chalcopyrite zinc silicon phosphide by r2SCAN => a 5.377 Å, unit-cell edge length c 10.47 Å, density ρ 3.411 g/cm^3, average distance from each atom to its closest neighbor 2.283 Å, average bond length from P to its 4 closest atoms 2.309 Å [expt.: a = 5.4, c = 10.44 Å, density 3.39 g/cm³ (X-ray)]
AuAsO2 (space group P21/m) by PBEsol => a 6.118 Å, lattice parameter b 3.061 Å, unit-cell edge length c 6.648 Å, density ρ 8.719 g/cm^3, average distance from each atom to its closest neighbor 1.919 Å, cell angle beta (conventional cell) 111.6 °
Zr4FeCo (space group I422) by r2SCAN => a 6.259 Å, unit-cell edge length c 5.676 Å, density ρ 7.165 g/cm^3, average distance from each atom to its closest neighbor 2.703 Å, average bond length from Fe to its 10 closest atoms 2.730 Å
Ti-Ru compound Ti5Ru (space group P4/mmm) by r2SCAN => a 3.045 Å, unit-cell edge length c 10.57 Å, density ρ 5.769 g/cm^3, average distance from each atom to its closest neighbor 2.744 Å
silver copper indium telluride (AgCuIn2Te4) (space group I-42m) by r2SCAN => a 6.370 Å, unit-cell edge length c 12.66 Å, density ρ 5.892 g/cm^3, average distance from each atom to its closest neighbor 2.667 Å, shortest center-to-vertex distance in the Cu coordination polyhedron 2.578 Å, longest center-to-vertex distance in the Cu coordination polyhedron 2.578 Å
InGaN2 (space group R3m) by r2SCAN => a 3.360 Å, unit-cell edge length c 16.59 Å, density ρ 6.531 g/cm^3, average distance from each atom to its closest neighbor 1.997 Å, shortest center-to-vertex distance in the Ga coordination polyhedron 1.923 Å, longest center-to-vertex distance in the Ga coordination polyhedron 2.030 Å
Mn-Pd compound MnPd (space group P4/mmm) by PBEsol => a 3.149 Å, unit-cell edge length c 2.863 Å, density ρ 9.436 g/cm^3, average distance from each atom to its closest neighbor 2.647 Å [expt.: a = 2.877, c = 3.585 Å (diffraction)]
Cr2FeAl (space group Pmmm) by PBEsol (remark: doubtful) => a 2.895 Å, lattice parameter b 3.873 Å, unit-cell edge length c 4.104 Å, density ρ 6.742 g/cm^3, average distance from each atom to its closest neighbor 2.418 Å, average bond length from Cr to its 14 closest atoms 2.628 Å
MgHgTe2 (space group I-42d) by r2SCAN => a 6.502 Å, unit-cell edge length c 13.10 Å, density ρ 5.760 g/cm^3, average distance from each atom to its closest neighbor 2.809 Å
ordered Sc0.25Al0.75N (space group Amm2), external pressure of 5 GPa by r2SCAN => a 3.146 Å, lattice parameter b 6.338 Å, unit-cell edge length c 8.936 Å, density ρ 3.391 g/cm^3, average distance from each atom to its closest neighbor 1.900 Å, shortest center-to-vertex distance in the Al coordination polyhedron 1.856 Å
ordered Cd0.2Zn0.8Se0.2Te0.8 (space group R3m) by HSE06 => a 4.338 Å, unit-cell edge length c 53.39 Å, density ρ 5.514 g/cm^3, average distance from each atom to its closest neighbor 2.624 Å
FeCo4Mn (space group P6/mmm), +2.4% uniaxial strain along [0001] by PBEsol (remark: doubtful) => a 3.893 Å, unit-cell edge length c 4.958 Å, density ρ 8.841 g/cm^3, average distance from each atom to its closest neighbor 2.325 Å, shortest center-to-vertex distance in the Mn coordination polyhedron 2.479 Å, longest center-to-vertex distance in the Mn coordination polyhedron 2.582 Å
ordered Cd0.8Hg0.2Se (space group R3m) by HSE06 => a 4.350 Å, unit-cell edge length c 53.24 Å, density ρ 5.966 g/cm^3, average distance from each atom to its closest neighbor 2.662 Å, shortest center-to-vertex distance in the Cd coordination polyhedron 2.660 Å, longest center-to-vertex distance in the Cd coordination polyhedron 2.664 Å
AlB2-type manganese diboride (space group P6/mmm), +0.75% uniaxial strain parallel to [1-100] by r2SCAN => a 3.021 Å, unit-cell edge length c 3.017 Å, density ρ 5.355 g/cm^3, average distance from each atom to its closest neighbor 1.925 Å, shortest center-to-vertex distance in the B coordination polyhedron 1.738 Å, longest center-to-vertex distance in the B coordination polyhedron 1.746 Å [expt.: unstrained MnB2 (C32, P6/mmm): a = 3.008 Å; unstrained MnB2 (P6/mmm): density 5.3 g/cm³]
scandium indium gallium nitride (ScInGaN3) (space group P3m1) by r2SCAN => a 3.177 Å, unit-cell edge length c 7.679 Å, density ρ 6.715 g/cm^3, average distance from each atom to its closest neighbor 2.215 Å, shortest center-to-vertex distance in the In coordination polyhedron 2.294 Å, longest center-to-vertex distance in the In coordination polyhedron 2.312 Å
SrAl2O4 (space group C2) by r2SCAN => a 8.975 Å, lattice parameter b 5.068 Å, unit-cell edge length c 8.501 Å, density ρ 3.539 g/cm^3, average distance from each atom to its closest neighbor 1.858 Å, cell angle beta (conventional cell) 93.65 °
V-Rh compound VRh (space group Cmmm) by r2SCAN => a 5.730 Å, lattice parameter b 6.692 Å, unit-cell edge length c 2.792 Å, density ρ 9.546 g/cm^3, average distance from each atom to its closest neighbor 2.480 Å
Cd5S4Se (space group Cm), +3% uniaxial strain along [010] by HSE06 => a 13.88 Å, lattice parameter b 4.324 Å, unit-cell edge length c 10.22 Å, density ρ 4.847 g/cm^3, average distance from each atom to its closest neighbor 2.562 Å, shortest center-to-vertex distance in the S coordination polyhedron 2.549 Å
Sc4As3S (space group Cmmm) by r2SCAN => a 7.659 Å, lattice parameter b 10.82 Å, unit-cell edge length c 3.828 Å, density ρ 4.571 g/cm^3, average distance from each atom to its closest neighbor 2.704 Å, shortest center-to-vertex distance in the Sc coordination polyhedron 2.703 Å
tetragonal silicon disulfide (space group I-42d), -1.5% uniaxial strain parallel to [001] by r2SCAN => a 5.587 Å, unit-cell edge length c 8.563 Å, density ρ 2.291 g/cm^3, average distance from each atom to its closest neighbor 2.135 Å, shortest center-to-vertex distance in the S coordination polyhedron 2.135 Å, longest center-to-vertex distance in the S coordination polyhedron 2.135 Å [expt.: unstrained SiS2 (I-42d): a = 5.42, c = 8.718 Å (diffraction); unstrained SiS2 (orthorhombic, Ibam): density 2.02 g/cm³]
Ga2ScAsS3 (space group Cm) by r2SCAN => a 13.68 Å, lattice parameter b 3.880 Å, unit-cell edge length c 6.572 Å, density ρ 3.423 g/cm^3, average distance from each atom to its closest neighbor 2.308 Å, cell angle beta (conventional cell) 98.68 °
MgSiPAs (space group I212121) by HSE06 => a 5.778 Å, lattice parameter b 5.856 Å, unit-cell edge length c 10.43 Å, density ρ 2.980 g/cm^3, average distance from each atom to its closest neighbor 2.357 Å
cesium potassium palladium chloride (CsKPdCl4) (space group Pmmm), (001)-plane biaxial strain: +3% by r2SCAN => a 4.430 Å, lattice parameter b 7.254 Å, unit-cell edge length c 7.590 Å, density ρ 2.861 g/cm^3, average distance from each atom to its closest neighbor 2.646 Å, shortest center-to-vertex distance in the Pd coordination polyhedron 2.325 Å
AlBN2 (space group P3m1), external pressure of 5 GPa by r2SCAN => a 2.838 Å, unit-cell edge length c 4.625 Å, density ρ 3.387 g/cm^3, average distance from each atom to its closest neighbor 1.633 Å, shortest center-to-vertex distance in the N coordination polyhedron 1.512 Å, longest center-to-vertex distance in the N coordination polyhedron 1.871 Å